Simulation summary

PET-OMat-S (machine-learned potential) run on orthorhombic Pt5Cu (#65) finished: ΔEf = -0.09 eV atom⁻¹
r2SCAN+D4 run on orthorhombic Ba4SbS2 (#63) (remark: doubtful: it includes the strain energy of another functional's geometry) finished: ΔEf = -1.82 eV atom⁻¹
DFT-r2SCAN run on tetragonal Ti2Ag3 (#129), (100) face, d_slab = 10.0 Å finished: mean nearest-neighbour (NN) spacing = 2.766 Å, film thickness measured between the outermost atomic centers = 8.601 Å, minimum distance between any two atoms = 2.669 Å
DFT-r2SCAN run on orthorhombic ZrTiN (#59), (010) face, d_slab = 10.3 Å finished: surface energy σ = 1.82 J/m^2
DFT-r2SCAN run on HfZr2MoN4 (P3m1), Nb substituting for Hf, 1 in 4 finished: lattice parameter a = 3.078 Å, c-axis length = 11.05 Å, ⟨d⟩ from the doped site to its 6 NNs = 2.254 Å, volume change per atom = -0.567 %
SevenNet-0 (machine-learned potential) run on orthorhombic CoNi5 (#65) finished: volume per atom = 10.9 Å^3/atom
DFT-r2SCAN run on tetragonal YScCu2O2Se2 (#99), neutral Cu on the Se site (site 2 of 2), cell size N_atoms = 32 finished: theoretical largest Eg near the Fermi energy = 0.326 eV, theoretical HOMO-LUMO gap = 0.000 eV
DFT-PBEsol run on tetragonal RuSn2 (#140) finished: lattice parameter a = 6.356 Å, c-axis length = 5.712 Å [lab value: a = 6.389, c = 5.693 Å (diffraction)]
vdW-DF run on rhombohedral Ta3W2Mo3 (#166), Nb substituting for Ta, 1 of 12 replaced finished: D(E) averaged from about 0.4 eV below to about 0.4 eV above EF = 0.559 states/eV per atom
SCAN run on monoclinic Ba2AlSnAs (#11) finished: theoretical VBM–CBM gap = 0.21 eV
HSE12s run on monoclinic W5Ag2 (#12), (100) face, d_slab = 9.2 Å finished: E_vac − EF = 4.35 eV
DFT (LDA) run on Mg3GaAlN4 (Cc), In substituting for Al, 1 in 4 finished: theoretical largest Eg near the Fermi energy = 1.797 eV, theoretical HOMO-LUMO gap = 1.797 eV
DFT-HSE06 run on monoclinic BaCa3Au2O4Cl2 (#6) finished: volume per atom = 20.7 Å^3/atom
DFT-PBEsol run on rhombohedral SrNbO3 (#166) finished: D(E) averaged from about 0.4 eV below to about 0.4 eV above EF = 0.234 states/eV per atom
DFT-r2SCAN run on tetragonal HfPdNi (#107), (110) face, d_slab = 9.3 Å finished: E_vac − EF = 4.24 eV
DFT-r2SCAN run on tetragonal Pd14AuBi (#123), neutral Pd vacancy defect (site 1 of 5), cell size N_atoms = 32 finished: D(E) averaged from about 0.4 eV below to about 0.4 eV above EF = 1.219 states/eV per atom
DFT-r2SCAN run on Mg3Pd4Al2 (P-3m1) finished: D(E) averaged from about 0.2 eV below to about 0.2 eV above EF = 0.350 states/eV per atom
DFT-HSE06 run on orthorhombic MgTi4N5 (#71), (001) face, d_slab = 7.5 Å finished: D(E) averaged from about 0.2 eV below to about 0.2 eV above EF = 0.392 states/eV per atom
DFT-r2SCAN run on tetragonal BiNbO4 (bismuth niobate) (#88), neutral O vacancy defect, cell size N_atoms = 24 finished: average nearest-neighbor outward relaxation at the defect site = -0.090 Å, maximum displacement of a host atom from its unrelaxed position = 0.449 Å
DFT-r2SCAN run on Rb2VCl3F (Immm), (100) surface, 8.4 Å film (remark: not the ground state) finished: net magnetization = 0.43 Bohr magnetons per atom
r2SCAN+SOC run on cubic AuSnBi (#216), neutral Bi on the Au site, cell size N_atoms = 24 finished: D(E) averaged from about 0.4 eV below to about 0.4 eV above EF = 0.378 states/eV per atom
optB88-vdW run on trigonal PtCu4Ga (#164), (11-20) face, d_slab = 6.2 Å finished: theoretical VBM–CBM gap = 0.00 eV
HISS run on orthorhombic GdPd2SiGe (#63) finished: net magnetization = 1.43 Bohr magnetons per atom
DFT-PBEsol run on rhombohedral ZrTiAs2 (#160), (11-20) face, d_slab = 7.3 Å finished: D(E) averaged from about 0.2 eV below to about 0.2 eV above EF = 0.625 states/eV per atom